Simulation summary

Q: What does r2SCAN give for Ca<sub>4</sub>Zr<sub>3</sub>O<sub>10</sub> (space group I4/mmm, no. 139)?
A: The theoretical smallest direct gap is 4.033 eV.

Q: What does WC give for Cu2InGaS4 (space group I-4)?
A: The theoretical smallest direct gap is 0.562 eV.

Q: What does HSE12s give for YAg2GaS4 (space group I-4) (on the lattice of ScAg2GaS4)?
A: The theoretical smallest direct gap is 3.061 eV.

Q: What does HSE06 give for CuGa<sub>3</sub>As<sub>2</sub>Se<sub>2</sub> (space group P-4m2, no. 115) (on the lattice of CuAl3As2Se2)?
A: The theoretical smallest direct gap is 1.035 eV.

Task: estimate the WC result for CaAl<sub>2</sub>SnO<sub>6</sub> (space group R3, no. 146).
Answer: theoretical smallest direct gap 2.764 eV

Q: What does HSE06 give for NaCsTe (space group F-43m, no. 216)?
A: The theoretical smallest direct gap is 2.618 eV.

Task: estimate the r2SCAN result for HfSi<sub>3</sub>C<sub>4</sub> (space group R3m, no. 160).
Answer: theoretical smallest direct gap 1.694 eV

Q: What does AM05 give for ScAl<sub>2</sub>N<sub>3</sub> (space group P-6m2, no. 187) (-0.75% uniaxial strain along [1-100])?
A: The theoretical smallest direct gap is 2.474 eV.

Q: What does PBEsol+D3(BJ) give for InAl<sub>4</sub>PAs<sub>4</sub> (space group R3m, no. 160) (-1.5% uniaxial strain along [0001])?
A: The theoretical smallest direct gap is 1.222 eV.

Q: What does TPSSh give for Ca<sub>6</sub>SnO<sub>8</sub> (space group Fm-3m, no. 225)?
A: The theoretical smallest direct gap is 4.463 eV.

Task: estimate the GFN1-xTB (tight binding) result for zinc-blende BAs (+3.38% shear strain between [110] and [001]).
Answer: theoretical smallest direct gap 2.963 eV
As measured, unstrained BAs (F-43m) has a smallest direct gap of 4.12 eV (298 K, ellipsometry).

Q: What does DD-r2SCANH give for IrBiS (space group Pca21) (on the lattice of IrSbS)?
A: The theoretical smallest direct gap is 1.465 eV.

Q: What does LDA give for Sn2Pb2S2TeSe (space group Pm) (-1.2% uniaxial strain along [100]) (remark: doubtful: the k-points may have missed a band edge, or a crossing of bands)?
A: The theoretical smallest direct gap is 0.630 eV.

Q: What does B1WC give for ScAl<sub>4</sub>As<sub>5</sub> (space group I-4, no. 82)?
A: The theoretical smallest direct gap is 2.623 eV.

Q: What does HSE06 give for InAl<sub>4</sub>SbAs<sub>4</sub> (space group R3m, no. 160) (-0.5% biaxial strain in the (11-20) plane)?
A: The theoretical smallest direct gap is 1.367 eV, the E<sub>strain</sub> is 0.556 meV atom⁻¹ and the mean in-plane stress σ<sub>∥</sub> (positive = tensile) is -0.709 GPa.

Task: estimate the HISS result for Pb<sub>3</sub>HgS<sub>2</sub>Se<sub>2</sub> (space group R3m, no. 160).
Answer: theoretical smallest direct gap 1.400 eV

Q: What does r2SCAN+rVV10 give for NaSnCl<sub>3</sub> (space group Cmc2<sub>1</sub>, no. 36)?
A: The theoretical smallest direct gap is 3.064 eV.

Q: What does HSE06 give for SrCa<sub>4</sub>O<sub>5</sub> (space group C2/m, no. 12) (+0.8% biaxial strain in the (001) plane)?
A: The theoretical smallest direct gap is 5.486 eV.

Q: What does HSE06+D3(BJ) give for Ba2AsPS6 (space group R3) (on the lattice of Ca2AsPS6)?
A: The theoretical smallest direct gap is 2.480 eV.

Q: What does HISS give for Al2Tl2SSe3 (space group P3m1) (-3% biaxial strain in the (0001) plane, other dimensions held)?
A: The theoretical smallest direct gap is 1.872 eV, the E<sub>strain</sub> is 20.15 meV atom⁻¹ and the mean in-plane stress σ<sub>∥</sub> (positive = tensile) is -5.052 GPa.

Task: estimate the DD-RSH-CAM result for pyrochlore Sc<sub>2</sub>Si<sub>2</sub>O<sub>7</sub> (space group Fd-3m, no. 227).
Answer: theoretical smallest direct gap 7.610 eV

Q: What does GW (G0W0 from PBEsol) give for SrPdH<sub>4</sub> (space group Immm, no. 71)?
A: The theoretical smallest direct gap is 3.091 eV.

Task: estimate the LDA result for AlSi<sub>3</sub>C<sub>3</sub>N (space group Pm, no. 6).
Answer: theoretical smallest direct gap 3.172 eV

Q: What does LDA give for cubic MgO<sub>2</sub> (-2% biaxial strain in the (001) plane)?
A: The theoretical smallest direct gap is 4.212 eV.
When MgO2 (Pa-3) is measured, the optical gap is 4.41 eV (nanostructure, UV-Vis absorption).

Q: What does HSE12s give for RbGaGeBrCl5 (space group P1)?
A: The theoretical smallest direct gap is 4.107 eV.

Q: What does r2SCAN+rVV10 give for SO3 (space group P21/c) (+0.75% biaxial strain in the (001) plane)?
A: The theoretical smallest direct gap is 6.188 eV.

Q: What does HSE06 give for CsRb2Na3P2 (space group R-3m) (on the lattice of CsRb2Na3As2)?
A: The theoretical smallest direct gap is 0.793 eV.

Q: What does r2SCAN give for BeCdO2 (space group I-42d) (-1% uniaxial strain along [100])?
A: The theoretical smallest direct gap is 2.002 eV.

Task: estimate the PBEsol result for LaHgO6I (space group P312).
Answer: theoretical smallest direct gap 1.807 eV

Task: estimate the AM05 result for Sc<sub>2</sub>PbSnO<sub>6</sub> (space group R-3, no. 148).
Answer: theoretical smallest direct gap 3.412 eV

Q: What does HSE06 give for In<sub>2</sub>Al<sub>2</sub>SbAs<sub>3</sub> (space group P-4m2, no. 115) (+0.75% uniaxial strain along [001])?
A: The theoretical smallest direct gap is 0.988 eV, the E<sub>strain</sub> is 0.283 meV atom⁻¹ and the σ<sub>uniaxial</sub> (tensile > 0) is 0.449 GPa.

Q: What does HSE06 give for MgZnO2 (space group R3m) (at 4 GPa)?
A: The theoretical smallest direct gap is 3.480 eV.
When MgZnO2 (alloy, P63mc) is measured, the band gap is 4.5 eV (film).